{"compound": "rock-salt tin(II) telluride(0 0 1) surface", "space_group": "Fm3̄m, #225", "system": "9.4 Å thick film", "method": "revPBE", "calculated direct gap Eg,dir [eV]": 0.323, "lab value": "bulk SnTe (rock salt, Fm-3m): band gap = 0.18 eV"}
{"compound": "TaNbAsP", "space_group": "Cm, #8", "method": "LDA", "atomic volume [Å^3/atom]": 16}
{"compound": "CuSnO2", "space_group": "P4mm", "method": "PBE+D3(BJ)", "D(E) averaged from about 0.2 eV below to about 0.2 eV above EF [states/eV per atom]": 0.436, "mean Fermi velocity ⟨vF⟩ [10⁵ m/s]": 3.267}
{"compound": "SrCuSb", "space_group": "P6₃/mmc, #194", "system": "S_Sb center, 1/8 substitution", "method": "MACE-MPA-0 (machine-learned potential)", "substitution energy [eV]": -0.5}
{"compound": "GeSi7", "space_group": "P3m1", "system": "Sn substituting for Ge, 1 in 4", "method": "LAK", "remark": "doubtful: it includes the strain energy of another functional's geometry", "substitution energy [eV]": 0.9}
{"compound": "HfSn2S5Se", "system": "sheet", "method": "LDA", "electron affinity [eV]": 5.8}
{"compound": "CoAl₂", "space_group": "P3̄m1, #164", "method": "MEAM (force field)", "remark": "doubtful: it relaxed to a cell whose proportions differ from the given one's by over 8%", "wavenumber of the lowest-lying optical phonon at the Brillouin zone centre (negative if imaginary) [1/cm]": 232.4}
{"compound": "RbFeS₂", "space_group": "C2/c, #15", "method": "r²SCAN", "magnetic moment per atom [μB/atom]": 0.8}
{"compound": "CoNiAl₂", "space_group": "P4/mmm, #123", "method": "PBEsol", "D(E) averaged from about 0.4 eV below to about 0.4 eV above EF [states/eV per atom]": 0.512, "near-EF spin polarization [%]": 10.04, "highest spin magnetic moment among all atomic sites [Bohr magnetons]": 0.483}
{"compound": "Mn2SiGe", "space_group": "P21", "system": "(100) surface, 9.1 Å film", "method": "PBEsol", "mean nearest-neighbour distance [Å]": 2.353, "slab thickness d between the centres of the outermost atoms [Å]": 7.880, "min. internuclear distance [Å]": 2.309}
{"compound": "GaAlAs2", "space_group": "R3m", "system": "neutral Ga interstitial, 32-atom cell, from the pure elements", "method": "PBE", "remark": "doubtful", "defect formation energy [eV]": 2.8}
{"compound": "TiIrSi₂(0 0 1) surface", "space_group": "P2₁/m, #11", "system": "6.0 Å thick film", "method": "r2SCAN+rVV10", "D(E) averaged from about 0.2 eV below to about 0.2 eV above EF [states/eV per atom]": 0.772}
{"compound": "wurtzite aluminum nitride(101̄0) surface", "system": "10.8 Å thick film", "method": "BLYP", "remark": "doubtful: it includes the strain energy of another functional's geometry", "γ_surf [J/m^2]": 2.2}
{"compound": "CaPd2As2", "space_group": "I4/mmm", "system": "neutral As-on-Ca antisite, 25-atom cell, from the pure elements", "method": "PBEsol", "defect formation energy [eV]": 3.7}
{"compound": "rutile stannic oxide(1 0 0) surface", "space_group": "P4₂/mnm, #136", "system": "7.2 Å thick film", "method": "PBEsol", "electron affinity [eV]": 6.4, "lab value": "SnO2 (P42/mnm): electron affinity = 4.8 eV"}
{"compound": "willemite-II silicon nitride", "space_group": "I4̄3d, #220", "system": "v_N (q = 0) center, 28-atom supercell, N-rich conditions", "method": "r2SCAN+rVV10", "remark": "doubtful: it includes the strain energy of another functional's geometry", "defect formation energy [eV]": 6.1}
{"compound": "In3NPSb", "space_group": "P3m1", "system": "(11-20) surface, 8.1 Å film", "method": "PBEsol", "γ_surf [J/m^2]": 0.3}
{"compound": "Ge₃Si", "space_group": "R3m, #160", "system": "Sb_Ge center (next to 4 Ge), 1/48 substitution", "method": "PBE", "remark": "doubtful", "substitution energy [eV]": 0.6}
{"compound": "Mo₄S₃Te₅", "space_group": "Pm, #6", "method": "GLLB-SC", "directional harmonic mean hole mass ⟨1/mh*⟩⁻¹ [mₑ]": 1.734}
{"compound": "MgZn₂O₃(0 1 0) surface", "space_group": "Imm2, #44", "system": "9.8 Å thick film", "method": "PBE", "mean nearest-neighbour distance [Å]": 1.942, "slab thickness d between the centres of the outermost atoms [Å]": 8.068, "min. internuclear distance [Å]": 1.870}
{"compound": "In₂AlP₂Sb(0 1 0) surface", "space_group": "Imm2, #44", "system": "10.7 Å thick film", "method": "r²SCAN", "mean nearest-neighbour distance [Å]": 2.524, "slab thickness d between the centres of the outermost atoms [Å]": 9.263, "min. internuclear distance [Å]": 2.392}
{"compound": "CsNiCl3-type caesium cadmium bromide(101̄0) surface", "system": "19.8 Å thick film", "method": "PBE", "remark": "doubtful: it includes the strain energy of another functional's geometry", "γ_surf [J/m^2]": 0.1}
{"compound": "GaAl₅N₆", "space_group": "Cm, #8", "system": "v_Al (q = 0) center (site 5 of 5), 36-atom simulation cell", "method": "HSE06@PBE", "calculated widest band gap in the vicinity of the Fermi level [eV]": 3.033, "calculated highest occupied to lowest unoccupied eigenvalue gap [eV]": 0.829, "total spin moment per cell [Bohr magnetons]": 3, "highest spin magnetic moment among all atomic sites [Bohr magnetons]": 0.219}
{"compound": "rhombohedral gadolinium oxyfluoride", "system": "Gdᵢ (q = 0) center, 24 atoms per supercell, pure elements as reference", "method": "SevenNet-0 (machine-learned potential)", "defect formation energy [eV]": 6.0}
{"compound": "LaYRu₆B₄", "space_group": "P6/mmm, #191", "method": "MACE-MPA-0 (machine-learned potential)", "Voigt–Reuss–Hill shear modulus [GPa]": 67.30, "VRH Young's modulus [GPa]": 179.5, "elastic stiffness constant C11 [GPa]": 264.3, "elastic stiffness constant C12 [GPa]": 148.9, "elastic stiffness constant C13 [GPa]": 111.2, "elastic stiffness constant C33 [GPa]": 348.4}
{"compound": "Hf₃Zr₂N₅", "space_group": "C2/m, #12", "system": "v_Hf (q = 0) center (site 2 of 2), 30-atom simulation cell", "method": "PBEsol", "D(E) averaged from about 0.4 eV below to about 0.4 eV above EF [states/eV per atom]": 0.244}
{"compound": "TiSSe", "space_group": "P6₃mc, #186", "method": "PBE+D3(BJ)", "lattice parameter a [Å]": 3.378, "lattice constant c [Å]": 11.98, "D_calc [g/cc]": 4.455, "mean nearest-neighbour distance [Å]": 2.467, "average layer-to-layer distance [Å]": 5.992}
{"compound": "Cu₂HfP₂", "space_group": "P3̄m1, #164", "method": "WC", "D(E) averaged from about 0.2 eV below to about 0.2 eV above EF [states/eV per atom]": 0.129}
{"compound": "InGaAsSb", "space_group": "R3m", "system": "(11-20) surface, 6.6 Å film", "method": "PBE", "electron affinity [eV]": 4.4}
{"compound": "A15 niobium-germanium", "space_group": "Pm3̄n, #223", "system": "Bi_Ge center, 1/8 substitution", "method": "PBE", "lattice parameter a [Å]": 5.187, "mean dopant-site bond length (CN = 12) [Å]": 2.989, "relative change in volume per atom [%]": 1.702}
{"compound": "bct Sn", "space_group": "I4/mmm", "system": "(110) surface, 10.0 Å film", "method": "PBE", "calculated electronic band gap [eV]": 0.0, "lab value": "bulk Sn (α (gray tin)): band gap = 0.0 eV"}
{"compound": "InGa₇Se₈", "space_group": "P1, #1", "system": "v_Ga (q = 0) center (site 2 of 7), 32 atoms per supercell, pure elements as reference", "method": "PBE+D4", "remark": "doubtful: it includes the strain energy of another functional's geometry", "defect formation energy [eV]": 2.0}